DFT results

Ru2Si (P63/mmc) was studied in DFT (r2SCAN), where its crystal density equals 9.676 g/cm³, its mean nearest-neighbour distance equals 2.480 Å, its lattice constant a equals 4.152 Å, its length of lattice vector c equals 5.292 Å and its mean distance between the Ru site and its first-shell neighbors equals 2.667 Å. Measurements on Ru2Si (Pnma) find a density of 9.749 g/cm³ (X-ray).

Within MACE-MPA-0+D3(BJ) (machine-learned potential), LuScGe2O7 (C2) is found to have an enthalpy of formation of -2.83 eV/atom.

Within hybrid DFT (HSE06), ilmenite-type MgGeO3 (+1% strain along [0001], no Poisson relaxation) is found to have a calculated band gap of 5.93 eV. As measured, unstrained MgGeO3 (Pbca) has an optical gap of 5.68 eV (polycrystal, 295 K, diffuse reflectance).

intermetallic FeCo4Sn5 (P4/mmm) was studied in DFT (r2SCAN), where its magnetic moment equals 0.46 μB/atom.